GdAuSn (P63mc), (10-10) surface, 4.0 Å film
functional: r²SCAN+SOC
magnetic moment: 2.55 Bohr magnetons per atom

(10-10) Co5Al surface (P-62m), 11.2 Å thick film
functional: r2SCAN
magnetic moment: 1.44 Bohr magnetons per atom

InCrBF6 (P1)
functional: optB88-vdW
magnetic moment: 0.44 Bohr magnetons per atom

RbCrF6 (R-3)
functional: PBEsol
magnetic moment: 0.12 Bohr magnetons per atom

MnPdAl2 (P4/mmm)
functional: LDA
magnetic moment: 0.47 Bohr magnetons per atom

(11-20) NiCu3 surface (P-6m2), 6.2 Å thick film
functional: HSE06
remark: doubtful: the cells may be in different spin or electronic states, so their differences needn't come from the stated change
magnetic moment: 0.24 Bohr magnetons per atom

Co4PtNi (P6/mmm)
functional: PBEsol
magnetic moment: 1.33 Bohr magnetons per atom

Sr2Ir, thin film exposing the (110) face, thickness ≈ 8 Å, Co substituted for the outermost Ir
functional: PBEsol+SOC
magnetic moment: 0.26 Bohr magnetons per atom

Hf2Mn3Ga (P63/mmc), (10-10) surface, 12.7 Å film
functional: HSE06
magnetic moment: 1.57 Bohr magnetons per atom

(1 0 1) Mn2Pd3 surface (I4/mmm), 9.0 Å thick film
functional: LDA
remark: not the ground state
magnetic moment: 1.83 Bohr magnetons per atom

ErCoSi2 (Cmcm)
functional: r2SCAN
magnetic moment: 0.75 Bohr magnetons per atom

K2Na3LiNi2O4 (C222)
functional: HISS
magnetic moment: 0.17 Bohr magnetons per atom

Ti2ZrMoTe8 (P2/m), 2D sheet, 1L nanosheet
functional: HSE06
remark: not the ground state
magnetic moment: 0.21 Bohr magnetons per atom

MnAu2Sn6 (Immm)
functional: HSE06
magnetic moment: 0.39 Bohr magnetons per atom

(1 0 0) Rb2NiBr5 surface (I4mm), 7.4 Å thick film
functional: r²SCAN+rVV10
magnetic moment: 0.12 Bohr magnetons per atom

CuNb2O6 (copper niobate), thin film exposing the (100) face, around 11 Å in thickness, indices relative to the ordered structure's axes
functional: N12
remark: not the ground state
magnetic moment: 0.11 Bohr magnetons per atom

YbFe2Ge2 (I4/mmm)
functional: HSE06
remark: doubtful: the result may owe much to the strain of another method's geometry
magnetic moment: 0.97 Bohr magnetons per atom

Fe4ZnGa (C2/m), (100) surface, 3.5 Å film
functional: HSE06
magnetic moment: 2.17 Bohr magnetons per atom

Ti4Co3Pd (R-3m), (11-20) surface, 4.2 Å film
functional: r2SCAN
remark: doubtful
magnetic moment: 0.09 Bohr magnetons per atom

LaScMn6Rh6P8 (P-6m2)
functional: PBEsol
magnetic moment: 0.21 Bohr magnetons per atom

(1 0 0) BaSr2RhO5 surface (Immm), 7.6 Å thick film
functional: r2SCAN
magnetic moment: 0.11 Bohr magnetons per atom

(10-11) Fe5Al2 surface (R-3m), 10.2 Å thick film
functional: PBEsol
magnetic moment: 1.49 Bohr magnetons per atom

(1 1 0) Rb2Co2NiS4 surface (Fmmm), 4.9 Å thick film
functional: HSE06
magnetic moment: 0.44 Bohr magnetons per atom

cubic SrRuO3 (Pm-3m)
functional: HISS
magnetic moment: 0.40 Bohr magnetons per atom
experimental value: SrRuO3 (orthorhombic distorted perovskite (GdFeO3 type), Pnma): saturation moment per atom 0.28 μB (high-field magnetization)